Calculated properties

Compound, Space group, Case, measured, Method, Remark, Result
cubic CdEr2S4, Fd-3m, using the r²SCAN-relaxed structure, band gap = 1.8 eV (spinel), CAM-B3LYP, 4f levels left out, calculated energy band gap 4.8 eV
cubic Al2Y, Fd-3m, -, -, revTPSS, -, C33 186 GPa; C44 62.9 GPa; C66 62.9 GPa
orthorhombic Au3Hf, Pmmn, -, -, MS2, -, lattice parameter along the a axis 4.774 Å; cell parameter along the b axis 5.979 Å; c 4.882 Å
orthorhombic In2SrO4, Pnma, -, "band gap = 3.67 eV (orthorhombic, powder, diffuse reflectance)", r2SCANh, -, calculated minimum direct energy gap 3.50 eV
trigonal Cs3Sb2I9, P-3m1, -, volume = 45.73 Å³/atom (diffraction), optB88-vdW, -, volume per atom 46 Å³ per atom
cubic VTl3S4, I-43m, -, a = 7.51 Å, LAK, -, lattice parameter along the a axis 7.791 Å
perovskite MgKF3, -, -, a = 3.986 Å (diffraction), AM05, -, lattice parameter along the a axis 4.019 Å
CdCl2-type NiI2, R-3m, -, "NiI2 (P-3m1): band gap = 2.3 eV (film, 1 layer, scanning tunnelling spectroscopy)", optB86b-vdW, -, calculated minimum direct energy gap 0.51 eV
Ge, -, -, "a = 5.646 Å (diamond, 300 K)", rVV10, -, lattice parameter along the a axis 5.809 Å
rock-salt SmS, Fm-3m, 4f electrons in the valence, a = 5.97 Å, BLYP, -, lattice parameter along the a axis 5.954 Å
2H-SnS2, P-3m1, on the r2SCAN+rVV10 structure, "formation enthalpy = -149.8 kJ/mol, or -0.5175 eV/atom (berndtite, 298 K)", RPA, from white Sn, ΔE_f -0.6 eV/atom
Cr2CdSe4 spinel, -, -, "Debye temperature = 360 K (spinel, 90 K)", hybrid DFT (HSE06), -, Θ_D 271 K